DFT results

crystal & symmetry & case & method & result & observed \\
\hline
CsKFe4O7 & P312 & - & DFT-r2SCAN & largest atomic moment 3.86 μB; magnetisation 0.00 T; lead of parallel spins over the best other order -372 meV per magnetic atom & - \\
Ti$_2$As & I4/mmm & - & DFT-r2SCAN & formation energy -0.93 eV/atom & - \\
NaGeCl$_3$ & R$\bar{3}$ & - & DFT-HSE06 & calculated least direct gap 4.60 eV & - \\
Sr3BiI3 & Pm-3m & - & DFT-r2SCAN & shear modulus 15 GPa; Young's modulus 38 GPa & - \\
Bi$_2$Ge$_2$Te$_2$Se$_3$ & P$\bar{3}$m1 & - & r2SCAN+D4 & net magnetic moment 0.00 μB/atom & - \\
YWN$_3$ & Pna2$_1$ & - & DFT-r2SCAN & density 8.69 g/cm³; energy above competing phases 34 meV/atom; cohesive energy 6.47 eV/atom & - \\
BeMnSiO$_4$ & Pc & - & DFT-PBE & formation energy -2.32 eV/atom & - \\
Hf$_2$MnFe$_4$Pt & Fd$\bar{3}$m & - & DFT-r2SCAN & largest atomic moment 3.64 μB; magnetisation 1.20 T; size of the spin polarisation at Fermi level 51 %; lead of parallel spins over the best other order 82 meV per magnetic atom & - \\
Na$_2$S·5H$_2$O & Cmcm & - & r2SCAN+rVV10 & density 1.66 g/cm³; energy above competing phases -10 meV/atom; cohesive energy 3.52 eV/atom & density = 1.58 g/cm³ \\
BaCdZn & Pnma & - & DFT-r2SCAN & density 6.06 g/cm³; energy above competing phases 38 meV/atom; cohesive energy 1.81 eV/atom; states at Fermi level 0.53 per eV per atom & - \\
niobium(V) iodide (NbI$_5$) & C2/m & - & optB86b-vdW & formation energy -0.42 eV/atom & NbI5 (phase not stated): formation enthalpy = -268.6 kJ/mol (298 K) \\
BaSiN$_2$ & I$\bar{4}$2d & - & DFT-r2SCAN & volume 14.4 Å³/atom & BaSiN2 (Cmce): volume = 15.09 Å³/atom (150 K, diffraction) \\
Na$_2$MnN$_2$ & Ibam & double counting: following, kelvin: 600 & PBEsol+DMFT at 600 K, paramagnetic & paramagnet's gap by DMFT 0.0 eV; mass enhancement by DMFT 1.4; electronic heat capacity coefficient γ by DMFT, per formula unit 6.3 mJ/(mol K²); paramagnet's largest lasting local moment along one axis by DMFT 0.4 μB; largest instantaneous local moment along one axis by DMFT 1.92 μB & - \\
MgMnF$_6$ & R$\bar{3}$ & - & r2SCAN+U & net magnetic moment 0.38 μB/atom & - \\
rock-salt indium monoantimonide & - & - & DFT-r2SCAN & density 6.96 g/cm³; cohesive energy 2.52 eV/atom; states at Fermi level 0.629 per eV per atom & InSb (F-43m): density = 5.78 g/cm³ (300 K); InSb (zincblende, F-43m): cohesive energy = 2.8 eV per atom \\
MnIrGa & P63/mmc & - & DFT-r2SCAN & formation energy -0.45 eV/atom & - \\
Ba$_3$Pd$_2$O$_4$Br$_2$ & I4/mmm & - & rev-vdW-DF2 & density 6.50 g/cm³; states at Fermi level 0.22 per eV per atom & - \\
K$_2$NiPt$_2$S$_4$ & Fmmm & - & r2SCAN+rVV10 & density 5.39 g/cm³; energy above competing phases 27 meV/atom; cohesive energy 4.31 eV/atom & - \\
Ta$_2$TeSe$_3$ & P3m1 & - & optB86b-vdW & density 8.75 g/cm³; states at Fermi level 0.964 per eV per atom & - \\
Ba$_2$Bi$_2$Se$_2$S$_3$ & Amm2 & - & r2SCAN+rVV10 & density 5.90 g/cm³; energy above competing phases 86 meV/atom; cohesive energy 3.97 eV/atom & - \\
ThNiSi & P63/mmc & - & DFT-r2SCAN & calculated band gap 0.00 eV & - \\
Na$_2$SnS$_3$ & Cc & - & DFT-r2SCAN & density 2.94 g/cm³; cohesive energy 3.35 eV/atom & Na2SnS3 (α (low-temperature), monoclinic, C2/c): density = 3.43 g/cm³ (calculated from X-ray cell) \\
ScFe$_2$B$_2$ & I4/mmm & - & DFT-r2SCAN & shear modulus 75 GPa; Young's modulus 202 GPa & - \\
Ni$_4$SiB & P$\bar{6}$ & - & DFT-r2SCAN & formation energy -0.39 eV/atom & - \\